First-principles data

| crystal | space group | system | method | remark | result | expt. |
|---|---|---|---|---|---|---|
| 2H-MoS2 | P6_3/mmc, hexagonal | - | LDA | - | calculated largest energy gap near the Fermi level 0.688 eV; calculated occupied-unoccupied gap 0.688 eV | - |
| CaMg14Mn | Amm2 | neutral Mg vacancy (site 6 of 7), 32-atom cell, from the pure elements | PBEsol | - | E_f 0.7 eV | - |
| CoGe2 | P-3m1, trigonal | - | PBE | - | cell parameter a 3.026 Å; lattice parameter c 5.612 Å; ρ 7.620 g cm⁻³; mean nearest-neighbor separation 2.423 Å; minimum interatomic distance 2.423 Å | CoGe2 (face-centered orthorhombic): density 7.5 g/cm³ |
| (111)-oriented Cu3Au-type VIr3 surface | - | 11.0 Å film | PBEsol | - | mean nearest-neighbor separation 2.591 Å; distance between the top and bottom atomic planes of the slab 8.651 Å; minimum interatomic distance 2.546 Å | - |
| TaNbC | P3m1, trigonal | V_C^0 center, 27-atom cell | PBE | - | N(E) within ~0.4 eV of EF 0.554 states/eV per atom | - |
| (001)-oriented MnFe2 surface | Fmmm, orthorhombic | 17.8 Å film | PBEsol | - | total magnetic moment per atom 1.7 Bohr magnetons per atom | - |
| Cs2S3 | Cmc21 | - | PET-MAD-S 1.6 (machine-learned potential) | - | cell volume per atom 35 Å3/atom | volume 34.21 Å³/atom (diffraction) |
| NiH | Fm-3m | (001) surface, 11.2 Å film | PBE | doubtful | N(E) within ~0.2 eV of EF 0.491 states/eV per atom | - |